Computed values

PET-MAD-S 1.6 (machine-learned potential) gives CuMgSe2 (P3m1) (under +3% shear between [11-20] and [0001]) an elastic strain energy of 0.933 meV per atom and a σ_shear of 0.399 GPa.

rSCAN predicts that fcc rhodium has a C44 of 197.5 GPa, a VRH Poisson's ratio of 0.258, a polycrystalline longitudinal elastic wave velocity vl of 6.340 km s⁻¹, a transverse elastic wave velocity in the polycrystal of 3.620 km s⁻¹ and a Debye temperature derived from elastic moduli of 500.0 K. Measurements on it find a C44 of 184 GPa (fcc, 300 K), a Poisson's ratio of 0.27, a longitudinal speed of sound of 6 km/s, a transverse speed of sound of 3470 m/s and a Debye temperature of 478 K (from elastic constants).

revPBE+D3(BJ) predicts that AlBNAs (R3m) has a calculated direct band gap of 0.697 eV.

optB88-vdW predicts that TaSi (Fm-3m) (remark: without LO-TO splitting) has a highest Γ-point phonon frequency of 346 cm^-1.

GGA-PBE predicts that Hg3SSeTe (Imm2) (using the Cd3SSeTe cell parameters) has a nearest-neighbor distance averaged over all atoms of 2.676 Å and a mean distance between the mercury site and the 4 closest atoms of 2.712 Å.

HSE03 predicts that KGe3P3 (Pmc2_1) has a calculated direct band gap of 1.805 eV.

GGA-PBE gives Y3Pd4 (R-3) (at 4 GPa) a unit-cell parameter a of 13.08 Å, a c of 5.701 Å, a mass density of 8.169 g/cm³, a nearest-neighbor distance averaged over all atoms of 2.843 Å, a shortest Y–X distance (X in the first shell) of 2.842 Å and a distance from yttrium to the furthest atom in its first coordination sphere of 3.425 Å.

GFN1-xTB (tight binding) predicts that Si2CGe (R3m) has an average volume per atom of 16.6 Å³ per atom.

DFT-LDA predicts that Ni4HgCdO8 (F-43m) has a total magnetic moment per atom of 0.19 μB per atom.

r2SCAN meta-GGA gives Ga2B2AsSb3 (Pm) a mean distance between the boron site and the 4 closest atoms of 2.351 Å.

GGA-PBEsol predicts that La2CsCAs (P4mm) (using the CsY2CAs cell parameters) has a D(E) averaged from about 0.2 eV below to about 0.2 eV above EF of 0.589 states/eV per atom.

GGA-PBEsol predicts that BAl3Sb4 (Pmm2) (at 4.5 GPa) has a unit-cell parameter a of 3.457 Å, a unit-cell edge length b of 5.344 Å, a c of 9.522 Å, a mass density of 5.464 g/cm³, a nearest-neighbor distance averaged over all atoms of 2.508 Å and a shortest Sb–X distance (X in the first shell) of 2.251 Å.

GGA-PBEsol predicts that Co5Fe (Cm) has a D(E) averaged from about 0.2 eV below to about 0.2 eV above EF of 0.927 states/eV per atom, a spin polarisation in the vicinity of the Fermi level of -51.97 % and a maximum spin magnetic moment on a single atom of 2.394 μ_B.

GGA-PBEsol predicts that MgSb2TiS6 (R3) has a minimum optical phonon frequency ω_min at the Γ point (imaginary modes negative) of 64.68 cm^-1.

r2SCAN meta-GGA gives rhodium dioxide (P4_2/mnm) (uniaxially strained by +2.25% along [110], zero transverse strain) a D(E) averaged from about 0.2 eV below to about 0.2 eV above EF of 0.618 states/eV per atom.

r2SCAN meta-GGA predicts that Ge3Si (R3m) has an average volume per atom of 22.2 Å³ per atom.

HSE06@PBE predicts that Rb3Au3Sb2 (R-3m) has a calculated band gap of 1.67 eV.

r2SCAN meta-GGA predicts that Zr2TiSSe5 (Cm) (at 2 GPa) (remark: doubtful: the gap is so narrow that the bands may be crossed or inverted) has a calculated band gap of 0.10 eV.

GGA-PBEsol predicts that InScN2 (P4/mmm) (remark: without LO-TO splitting) has a highest Γ-point phonon frequency of 517 cm^-1.

GGA-PBE gives Li2TlIn (F-43m) a minimum optical phonon frequency ω_min at the Γ point (imaginary modes negative) of 101.2 cm^-1.

HSE06@PBE predicts that TaSbO5 (Pm) has a calculated direct band gap of 3.373 eV.

r2SCAN meta-GGA predicts that TaHfC2 (P2/m) has a calculated band gap of 0.00 eV.

PET-OMat-S (machine-learned potential) predicts that PtRuGeSi (P2_1) (remark: without LO-TO splitting) has a highest Γ-point phonon frequency of 296 cm^-1.

PET-MAD-S 1.6 (machine-learned potential) gives AuInSn2 (P-3m1) a G_VRH of 14.16 GPa, a modulus of elasticity (Hill average) of 38.43 GPa, a C11 of 76.92 GPa, a C12 of 45.89 GPa, a C13 of 33.55 GPa and a C33 of 46.87 GPa.

GGA-PBEsol predicts that a 2D slab of Bi2MnTe4 (ε_biax = +1.5% in plane) has a VBM depth below vacuum of 4.83 eV.

DFT-LDA gives ReSeTe (P-6m2) a D(E) averaged from about 0.2 eV below to about 0.2 eV above EF of 0.979 states/eV per atom.

GGA-PBEsol gives CaCl2-type CaBr2 (Pnnm) a mass density of 3.469 g/cm³, a nearest-neighbor distance averaged over all atoms of 2.867 Å, a unit-cell parameter a of 6.505 Å, a unit-cell edge length b of 6.846 Å, a c of 4.297 Å and a mean distance between the bromine site and the 3 closest atoms of 2.874 Å. Experiment gives it a density of 3.353 g/cm³ (given as specific gravity) and a = 6.584, b = 6.871, c = 4.342 Å (diffraction, on the paper's own axes).

rSCAN gives Al2Ca (P6/mmm) (P-3m1 symmetry prior to optimization) a D(E) averaged from about 0.2 eV below to about 0.2 eV above EF of 0.393 states/eV per atom.

GGA-PBEsol predicts that TaZrC2 (Pmm2) ((001) plane strained biaxially by -1.5%) has a distance from carbon to the furthest atom in its first coordination sphere of 2.337 Å and an out-of-plane strain ε⊥ for the (001) orientation of 0.913 %.

PBE+U gives CoV2O5 (Cc) a unit-cell parameter a of 10.08 Å, a unit-cell edge length b of 5.137 Å, a c of 7.067 Å and an interaxial angle β in the conventional cell of 111.8 °.

HSE06 hybrid DFT gives cesium hexafluoromanganate(IV) (Fm-3m) a total magnetic moment per atom of 0.33 μB per atom.

GGA-PBEsol gives Zn3STe2 (P3m1) a C13 of 33.57 GPa, a C33 of 106.3 GPa, a C44 of 22.29 GPa, a VRH Poisson's ratio of 0.302, a polycrystalline longitudinal elastic wave velocity vl of 4.099 km s⁻¹ and a transverse elastic wave velocity in the polycrystal of 2.184 km s⁻¹.